According to PBEsol, Sc2Zr3N4 (space group P-3m1) has a volume per atom of 12.9 A^3/atom. At the RPA@r²SCAN level, NbRuCo (space group P63/mmc) shows an E_f of -0.18 eV atom⁻¹. At the HSE06 level, Sc2TaCo2 (space group Cmmm) shows a calculated band gap of 0.00 eV. According to r2SCAN, SrIr2B2 (space group Fddd) has an a-axis lattice constant of 6.067 Å, a unit cell dimension b of 9.436 Å, a lattice parameter c of 10.74 Å, a theoretical density of 10.66 g/cm³, a mean NN distance of 2.304 Å and a shortest B–neighbor distance in the first coordination shell of 2.110 Å. When SrIr2B2 (Fddd) is measured, a = 6.027, b = 9.404, c = 10.723 Å (diffraction, on the paper's own axes).